DFT results

YAlN2 (P3m1), +3% biaxial strain in the (0001) plane, other dimensions held; HSE06@PBE; computed band-gap energy 2.8 eV
Hf2ZrC2N (P-3m1); r2SCAN meta-GGA (remark: without LO-TO splitting); highest Γ-point phonon frequency 646 cm⁻¹
rock-salt LaS (Fm-3m); DFT-LDA; single-crystal elastic constant C44 22.98 GPa; Drude plasma energy ħω_p averaged over directions 5.967 eV; directionally averaged resistivity–mean free path product 10.82 10⁻¹⁶ Ω m²; ν (Hill average) 0.298; aggregate compressional wave velocity VP 5.131 km/s; transverse sound velocity vt of the polycrystalline aggregate 2.753 km/s
LiNbO3 (P63); PBE0@PBE; computed band-gap energy 5.8 eV; vs experiment: LiNbO3 (R3c): optical gap 3.8 eV (single crystal, onset of fundamental absorption, approximate)
Ti (P6/mmm), +1% uniaxial strain along [1-100]; GGA-PBEsol; mean density of states in a window of roughly ±0.2 eV centred on EF 0.951 states/eV per atom; mean Fermi speed 2.249 10⁵ m/s; Drude plasma energy ħω_p averaged over directions 3.145 eV; directionally averaged resistivity–mean free path product 14.71 10⁻¹⁶ Ω m²; E(ε) − E(0) 0.835 meV/atom; uniaxial stress (+ tensile, − compressive) 1.634 GPa; vs experiment: unstrained Ti (P63/mmc): plasma energy 2.52 eV (Drude fit by eye to infrared optical constants)
BAlP2 (P-4m2); PET-OMAD-S (machine-learned potential); atomic volume 16 Å^3/atom
SrMg2As2 (P-3m1), on the lattice of SrCd2As2; HSE06@PBE; computed Eg (direct) 2.222 eV
CaCN2 (R-3m), at 2 GPa; GGA-PBEsol; unit cell dimension a 3.608 angstrom; c 14.75 angstrom; mass density 2.400 g/cm3; mean nearest-neighbor separation 1.529 angstrom; shortest C–X distance (X in the first shell) 1.233 angstrom; distance from carbon to the furthest atom in its first coordination sphere 1.233 angstrom; vs experiment: CaCN2 (CsCl2I type, R-3m) at ambient pressure: a = 3.67, c = 14.85 Å; CaCN2 (hexagonal, R-3m) at ambient pressure: density 2.29 g/cm³ (298 K)
TaP (P-6m2); GGA-PBEsol; single-crystal elastic constant C13 170.5 GPa; single-crystal elastic constant C33 447.6 GPa; single-crystal elastic constant C44 215.4 GPa; ν (Hill average) 0.244; aggregate compressional wave velocity VP 5.893 km/s; transverse sound velocity vt of the polycrystalline aggregate 3.428 km/s
MgGeP2 (I-42d); PET-OMAD-S (machine-learned potential); bulk modulus B 67 GPa
LiBC (P63/mmc); GGA-PBEsol; unit cell dimension a 2.739 angstrom; c 6.943 angstrom; mass density 2.191 g/cm3; mean nearest-neighbor separation 1.837 angstrom; shortest B–X distance (X in the first shell) 1.581 angstrom; distance from boron to the furthest atom in its first coordination sphere 1.581 angstrom; vs experiment: a = 2.75, c = 7.054 Å (Rietveld refinement of powder diffraction)
ordered ZnS0.5Te0.5 (R3m), -1.5% uniaxial strain along [0001]; GLLB-SC; conduction-band effective mass 0.17 mₑ